Computed values

Crystal, Space group, Case, observed, Theory, Remark, Curie temperature from HSE06 energy mapping [K]
pyrochlore Lu₂Mn₂O₇, -, -, -, "HSE06 fit to orders, Monte Carlo", -, 48
Mn2In2O7, Fd-3m, "couplings: orders-hse06, transition: Curie, tesla: 5, scale: 0.4", "Curie temperature = 121 K (roughly, from the spontaneous magnetisation)", "HSE06 fit to orders, Monte Carlo", with the couplings times 0.4, 48
magnesium chromium fluoride MgCrF₆, "R3̄, #148", -, -, "HSE06 fit to orders, Monte Carlo", -, 2